Computed values

compound & symmetry & method & V/N [A^3/atom] & experimental value \\
\hline
Pb$_2$V$_2$O$_5$(SeO$_3$)$_2$ & No. 2 & optB88-vdW & 14.2 & volume = 14.04 Å³/atom (293 K, diffraction) \\
C14 CaMg$_2$ & - & PBE0 & 28.5 & volume = 28.62 Å³/atom (diffraction) \\
cadmium antimonide & No. 61 & r²SCANh & 29.2 & volume = 28.46 Å³/atom (diffraction) \\
K2NiF4-type strontium orthotitanate & - & rVV10 & 14.0 & volume = 13.58 Å³/atom (diffraction) \\
L12 ScAl3 & Pm-3m & DFT-PBEsol & 16.9 & - \\
BaCuSF & P4/nmm & DFT-HSE06 & 19.2 & - \\
calcium zinc oxysulfide & No. 186 & BEEF-vdW & 18.0 & - \\
B2 ScAu & - & BEEF-vdW & 20.1 & volume = 19.14 Å³/atom (diffraction) \\
skutterudite LaRu$_4$Sb$_{12}$ & - & r²SCANh & 23.7 & - \\
perovskite dysprosium orthoferrite & - & revPBE & 11.7 & volume = 11.31 Å³/atom (293 K, diffraction) \\
Hg$_3$AsS$_4$Cl & No. 186 & revTPSS & 25.0 & - \\
thorium oxysulfide & No. 129 & DFT-PBE & 17.9 & volume = 17.62 Å³/atom (100 K, diffraction) \\